Task: estimate the r2SCAN result for Ru3Rh (space group #25).
Answer: volume 13.6 Å³/atom

Task: estimate the PBE+D3(BJ) result for indium monotelluride (InTe) (space group #194).
Answer: volume 35.4 Å³/atom
As measured, InTe (Fm-3m) has a volume of 29.22 Å³/atom (diffraction).

Task: estimate the SevenNet-0 (machine-learned potential) result for Ca3ZnS4 (space group #221).
Answer: volume 21.9 Å³/atom

Q: What does MACE-MPA-0 (machine-learned potential) give for YTiSO6 (space group P312)?
A: The volume is 11.3 Å³/atom.

Q: What does MACE-MPA-0 (machine-learned potential) give for CO2 (space group Ima2) (+2% biaxial strain in the (010) plane)?
A: The volume is 9.7 Å³/atom.
In experiments on unstrained CO2 (Pa-3), the volume is 14.82 Å³/atom (150 K, diffraction).

Task: estimate the PBE result for body-centered cubic tantalum.
Answer: volume 18.2 Å³/atom
As measured, it has a volume of 18.06 Å³/atom (diffraction).

Task: estimate the vdW-DF-cx result for WMoN2Br2 (space group #187).
Answer: volume 14.5 Å³/atom

Task: estimate the PET-OMAD-S (machine-learned potential) result for MoWO5 (space group #107) (P = 10 GPa).
Answer: volume 15.9 Å³/atom